Computed values

## barium silver thallium selenide BaAg2TlSe4 (I-42m)
GGA-PBEsol results
K0: 46 GPa

## Hf2SnS4Se2 (P3m1), under biaxial strain of +0.75% in the (0001) plane
r²SCAN+rVV10 results
E_strain: 1.267 meV atom⁻¹
avg. in-plane stress (+ = tension): 1.214 GPa

## titanium vanadium molybdenum sulfide Ti2VMoS8 (Pmm2)
SCAN results
remark: doubtful
k at 589 nm: 1.068

## magnesium iron tantalum oxide MgFe2TaO6 (R3)
GGA-PBEsol results
remark: not the ground state
D(E) averaged from about 0.2 eV below to about 0.2 eV above EF: 0.484 states/eV per atom
spin polarisation in the vicinity of the Fermi level: -99.97 %
maximum spin magnetic moment on a single atom: 3.755 μB

## copper gallium germanide Cu4GaGe3 (R3)
SevenNet-l3i5 (machine-learned potential) results
ΔEf: 0.09 eV/atom

## Hg6Zn4Se2TeS7 (Pm), lattice parameters set to Cd6Zn4Se2TeS7 values
HSE06 hybrid DFT results
calculated energy gap: 0.25 eV

## Co-Sn compound CoSn4 (P4/nbm), +1% (001) biaxial strain, out-of-plane dimension fixed
HSE06 hybrid DFT results
avg. in-plane stress (+ = tension): 2.033 GPa

## PrScOS2 (P4/nmm)
r2SCAN meta-GGA results
remark: doubtful: the cell isn't fully relaxed
D(E) averaged from about 0.2 eV below to about 0.2 eV above EF: 0.516 states/eV per atom
spin polarisation in the vicinity of the Fermi level: 90.20 %
maximum spin magnetic moment on a single atom: 1.742 μB

## Nb-W-Mo compound Nb3W2Mo2 (R-3m)
r2SCAN meta-GGA results
volume: 16.5 Å3/atom

## Cr3Si (Pm-3n), +3% biaxial strain in the (001) plane, other dimensions held
r²SCAN-L results
calculated energy gap: 0.00 eV
measured: unstrained Cr3Si (A15, Pm-3n): band gap = 0 eV (metallic, no gap)

## BSe (R-3m)
rev-vdW-DF2 results
volume: 16.3 Å3/atom

## C8H6O4 (P-1), under 2 GPa
rVV10 results
calculated Eg (direct): 2.495 eV

## Ba2SiGeTe6 (P-1), P-1 chemical order, 100% hetero-pairs
SevenNet-l3i5 (machine-learned potential) results
G_VRH: 5.61 GPa
modulus of elasticity (Hill average): 15.02 GPa
maximum phonon frequency at Γ (simulation cell): 330.9 1/cm
relative energy E_rel (reference: P1 ordering): -7.737 meV atom⁻¹
isotropic Poisson ratio (VRH): 0.339
polycrystalline P-wave velocity: 2.189 km s⁻¹

## Nb-Ni compound NbNi2 (Fd-3m), under biaxial strain of +1.6% in the (001) plane
GGA-PBEsol results
volume: 12.7 Å3/atom

## Co-Pd-Ni compound Co3PdNi4 (C2/m), under biaxial strain of -2% in the (100) plane
GGA-PBEsol results
calculated energy gap: 0.00 eV

## Mn-Co-Pd-Ni compound MnCo2PdNi4 (P-4m2)
DFT-LDA results
calculated energy gap: 0.00 eV

## cadmium zinc telluride CdZnTe2 (Aem2)
bond-order (force field) results
relative energy E_rel (reference: I-42d ordering): 3.248 meV atom⁻¹

## Hf2Zr6ON (P4/mmm), P4/mmm chemical order, 67% hetero-pairs
r2SCAN meta-GGA results
D(E) averaged from about 0.4 eV below to about 0.4 eV above EF: 0.753 states/eV per atom
relative energy E_rel (reference: Fm-3m ordering): 2.014 meV atom⁻¹

## magnesium zinc tin arsenide MgZnSn2As4 (Fmm2)
r2SCAN meta-GGA results
relative energy E_rel (reference: I-4 ordering): 8.138 meV atom⁻¹

## Nb2Se3 (P21/m)
r2SCAN meta-GGA results
a-axis lattice constant: 6.601 Å
unit-cell parameter b: 3.472 Å
lattice constant c: 9.278 Å
crystal density: 6.806 g cm⁻³
mean NN distance: 2.578 Å
lattice parameter β (conventional cell): 104.1 degrees
measured: a = 6.503, b = 3.434, c = 9.215 Å (diffraction, on the paper's own axes), density = 7.012 g/cm³ (Mo2S3 type, X-ray density, X-ray diffraction)

## Ti-Nb-W-Cu compound Ti4NbW3Cu4 (P-1)
HSE12s results
D(E) averaged from about 0.4 eV below to about 0.4 eV above EF: 0.524 states/eV per atom

## Nb-Mn compound Nb5Mn (P4/mmm), uniaxial [100] strain of +2%, laterally clamped
PET-OMat-S (machine-learned potential) results
E_strain: 5.706 meV atom⁻¹
uniaxial tensile stress (negative in compression): 5.257 GPa

## Mn-Fe-Pd-Ni compound MnFePdNi5 (Amm2)
r2SCAN meta-GGA results
D(E) averaged from about 0.2 eV below to about 0.2 eV above EF: 0.463 states/eV per atom
spin polarisation in the vicinity of the Fermi level: -42.73 %
G_VRH: 94.16 GPa
modulus of elasticity (Hill average): 242.7 GPa
maximum spin magnetic moment on a single atom: 3.750 μB
isotropic Poisson ratio (VRH): 0.289

## FeN3O3Br (P6_3mc), under 3 GPa
DD-r²SCANH results
calculated energy gap: 3.46 eV

## Si2CN4 (Aea2), uniaxially strained by -1% along [010]
r²SCAN+rVV10 results
remark: doubtful: the result may have an error that comes from the set-up or the analysis
electron effective mass: 1.03 m0

## nickel aluminum silicide Ni6Al5Si (Cmmm)
HSEsol results
calculated energy gap: 0.00 eV

## zirconium molybdenum tungsten oxide ZrMoWO8 (Cm)
HSE06 hybrid DFT results
calculated Eg (direct): 4.215 eV

## TiSHCl (R3m), under biaxial strain of +1.6% in the (0001) plane
r²SCAN+D3(BJ) results
volume: 14.9 Å3/atom

## NiAs-type AlAs, uniaxially strained by -2% along [0001]
MACE-MPA-0 (machine-learned potential) results
E_strain: 2.539 meV atom⁻¹
uniaxial tensile stress (negative in compression): -2.157 GPa

## NbWMo (C2/m), at 8 GPa
GGA-PBEsol results
volume: 15.6 Å3/atom

## Hf2NbS3Te3 (P3m1), under biaxial strain of -1% in the (0001) plane
DFT-LDA results
D(E) averaged from about 0.2 eV below to about 0.2 eV above EF: 0.502 states/eV per atom

## Pd-Au-Ag-In compound Pd5AuAgIn5 (Cm)
r2SCAN meta-GGA results
remark: doubtful: it includes the strain energy of another functional's geometry
ΔEf: -0.40 eV/atom